Ag2 Al1 O4 Sc1 in P-3m1, #164 / hybrid DFT (HSE06) / theoretical minimum direct band gap 3.96 eV / theoretical density 5.87 g/cm³ / energy relative to the most stable decomposition products 68 meV atom⁻¹
zinc-blende GeSi / DFT (r2SCAN) / optical dielectric constant calculated with r2SCAN 12.87
Bi4 La5 Se1 in Immm, #71 / DFT (r2SCAN) / formation enthalpy -1.49 eV/atom
Ba2 In2 Se5 in Pbca, #61 / DFT (r2SCAN) / volume per atom 31.6 Å³ per atom [measured: volume = 30.57 Å³/atom (diffraction)]
Al1 Ga1 O3 in Pna2₁, #33 / DFT (r2SCAN) / formation enthalpy -2.67 eV/atom
Al1 Li1 Se4 Zn2 in I-42m, #121 / hybrid DFT (HSE06) / volume per atom 23.0 Å³ per atom
C2 Ta1 Zr2 (11-1) in C2/c, #15 / DFT (r2SCAN) / work function 3.51 eV
Mg2ZnS3 in Cmc21 / DFT (r2SCAN) / magnetic moment 0.00 μ_B/atom
Co4 Ir5 (103) in Immm, #71 / DFT (r2SCAN) / work function 5.18 eV
B1 O3 Y1 (010) in Cmcm, #63 / DFT (r2SCAN) / surface energy per unit area 0.97 J/m^2
Ag7 Cs3 in Cmmm, #65 / DFT (r2SCAN) / formation enthalpy 0.05 eV/atom
Al1 Hf3 O1 in Cmcm, #63 / DFT-PBEsol / theoretical density 11.85 g/cm³ / energy relative to the most stable decomposition products 30 meV atom⁻¹ / DOS at E_F 0.52 per eV per atom
BaAg2SiTe4 in I222 / hybrid DFT (HSE06) / theoretical minimum direct band gap 0.18 eV
Er1 N2 Nb1 in P6₃/mmc, #194 / hybrid DFT (HSE06) (remark: 4f levels left out) / theoretical minimum direct band gap 0.76 eV / theoretical E_gap with SO coupling 0.46 eV
wurtzite MgSe in P63mc, temperature: 300, mass of: Se, mass: 32.0 / Boltzmann equation in r2SCAN, with Se's mass set to 32 / r2SCAN Boltzmann-transport lattice thermal conductivity κ_lat at 300 K, averaged over x, y and z, with the mass of one element artificially changed 29.18 W/(m K) / largest principal value of the r2SCAN BTE lattice thermal conductivity tensor at 300 K with the mass of one element artificially altered 29.90 W/(m K) / κ_lat along the lowest-conductivity axis (T = 300 K, BTE, r²SCAN, mass of one atomic species changed) 28.82 W/(m K) / κ_L,max/κ_L,min at 300 K (r²SCAN, BTE, mass of one element modified) 1.04 / orientationally averaged lattice thermal conductivity κ_l at 300 K with monoisotopic elements and mass substitution on one species (Peierls–Boltzmann equation, r2SCAN) 31.11 W/(m K) / average frequency-normalised phonon broadening at 300 K from Boltzmann transport in r2SCAN with a modified mass for one element 0.76 %
Cu3 Si1 in P6₃/mmc, #194 / DFT (r2SCAN) / volume per atom 11.6 Å³ per atom
Nb5 Ti1 (010) in C2/m, #12 / DFT (r2SCAN) / work function 4.57 eV
La1 Se8 Ti4 in C2, #5 / DFT (r2SCAN) / volume per atom 25.1 Å³ per atom
MoCo3 in P-6m2, (11-21) surface / DFT (r2SCAN) / work function 4.07 eV
ThSbTe in P4/nmm / isotropic Eliashberg theory in r2SCAN / r2SCAN superconducting transition temperature from isotropic Eliashberg theory 0.1 K
Zr4Co7Ge6 in Im-3m / DFT (r2SCAN) / theoretical density 8.32 g/cm³ / energy relative to the most stable decomposition products -18 meV atom⁻¹ / cohesive energy per atom 5.19 eV/atom / DOS at E_F 0.40 per eV per atom
Y2BC2 in I4/mmm, (103) surface / DFT (r2SCAN) / surface energy per unit area 1.70 J/m^2
Bi4 Ca3 Sr2 (001) in P2₁/c, #14 / r2SCAN+rVV10 (remark: perhaps lowered by a distortion) / surface energy per unit area 0.71 J/m^2
O3 W1 in P2₁/c, #14 / r2SCANh / volume per atom 13.2 Å³ per atom [measured: O3 W1 (P4/nmm): volume = 13.83 Å³/atom (diffraction)]